formula	symmetry	case	functional	remark	result	lab value
Cu<sub>3</sub>Sn	#221	-	PET-OMAD-S (machine-learned potential)	-	isotropic shear modulus μ (Hill approximation) 34.51 GPa; E<sub>VRH</sub> 93.94 GPa; single-crystal elastic constant C11 154.0 GPa; single-crystal elastic constant C12 92.29 GPa; single-crystal elastic constant C44 37.18 GPa; maximum phonon frequency at Γ (simulation cell) 221.8 cm^-1	Cu3Sn (Cmcm): Young's modulus 108.3 GPa (polycrystal, static compression test); Cu3Sn (Pmmn): shear modulus 41.69 GPa (293 K, from Young's modulus and Poisson's ratio measured in compression)
Nb10ReNi	I4/mmm	-	MACE-MPA-0 (machine-learned potential)	-	K<sub>0</sub> 202 GPa	-
AsSnTe<sub>2</sub>Ti<sub>2</sub>	#115	-	HSE06+D3(BJ)	-	K<sub>0</sub> 108 GPa	-
Mo2O3	R-3c	-	hybrid DFT (HSE06)	-	volume 10.2 Å³/atom	-
Ca<sub>2</sub>IrPt<sub>3</sub>	#166	-	optB88-vdW	without LO-TO splitting	maximum zone-center phonon frequency (no LO-TO splitting) 214 cm^-1	-
Pb2TeBr2	R-3m	on the lattice of Pb2TeI2	r2SCAN+rVV10	-	mean nearest-neighbour distance 3.115 Å; Br-site bond length averaged over the 3 nearest neighbours 3.076 Å	-
ZnRh2NiC	P4/mmm	-	MACE-MPA-0 (machine-learned potential)	-	K<sub>0</sub> 196 GPa	-
NbSbS	Immm	-	DFT (r2SCAN)	-	volume 20.4 Å³/atom	-
zircon-type dysprosium vanadate	-	-	DFT (r2SCAN)	-	volume 13.4 Å³/atom	volume 13.34 Å³/atom (diffraction)
Co<sub>3</sub>Ga<sub>2</sub>Sr	#191	-	DFT (PBEsol)	doubtful	net spin moment 0.28 Bohr magnetons per atom	-
ClGaH	#139	-	hybrid DFT (HSE06)	-	calculated band-gap energy 3.96 eV	-
Sc<sub>2</sub>Se<sub>2</sub>Te	#71	-	hybrid DFT (HSE06)	-	E<sub>f</sub> -1.77 eV/atom	-
AlNaO<sub>6</sub>PbSn	#146	-	PBEsol+D3	doubtful: it includes the strain energy of another functional's geometry	E<sub>mix</sub> (ref. NaAlPb<sub>2</sub>O<sub>6</sub> and NaAlSn<sub>2</sub>O<sub>6</sub>, both R3) -6.488 meV per atom	-
AsCsMg<sub>4</sub>P<sub>2</sub>	#123	-	hybrid DFT (HSE06)	-	calculated band-gap energy 1.89 eV	-
HfSe	#194	-	SevenNet-l3i5 (machine-learned potential)	-	E<sub>f</sub> -1.10 eV/atom	-
Br<sub>6</sub>In<sub>2</sub>KLa	#146	-	PET-OMat-S (machine-learned potential)	-	isotropic shear modulus μ (Hill approximation) 3.14 GPa; E<sub>VRH</sub> 8.60 GPa; single-crystal elastic constant C11 17.31 GPa; single-crystal elastic constant C12 12.01 GPa; single-crystal elastic constant C13 8.45 GPa; single-crystal elastic constant C33 11.66 GPa	-
CaF<sub>6</sub>KY	#174	-	HISS	-	calculated band-gap energy 10.82 eV	-
VS2	R-3m	on the lattice of TaS2	rVV10	-	net spin moment 0.33 Bohr magnetons per atom	-
AlBN<sub>2</sub>	#115	-	DFT (r2SCAN)	-	volume 8.1 Å³/atom	-
C<sub>3</sub>Ca<sub>3</sub>Se	#65	uniaxially strained by +0.5% along [010]	vdW-DF-C09	-	volume 20.6 Å³/atom	-
YAlO<sub>3</sub> (yttrium orthoaluminate)	#156	-3% (0001) biaxial strain	DFT (r2SCAN)	-	lattice strain perpendicular to the (0001) planes 4.069 %	-
CuMoTi<sub>2</sub>	#225	-	DFT (PBEsol)	-	single-crystal elastic constant C44 78.28 GPa; ν<sub>H</sub> 0.326; polycrystalline longitudinal elastic wave velocity v<sub>l</sub> 5.947 km/s; transverse sound velocity v<sub>t</sub> of the polycrystalline aggregate 3.022 km/s; Debye temperature (elastic) 413.0 K	-
As<sub>2</sub>Ga<sub>2</sub>In<sub>2</sub>NP	#6	-	hybrid DFT (HSE06)	doubtful: it includes the strain energy of another functional's geometry	E<sub>mix</sub> (ref. InGaNAs and InGaPAs, both Pmn21) 29.95 meV per atom	-
BaS<sub>2</sub> (barium disulfide)	#140	+1% (001) biaxial strain	DFT (PBEsol)	-	volume 26.9 Å³/atom	unstrained BaS2 (C2/c): volume 29.04 Å³/atom (diffraction)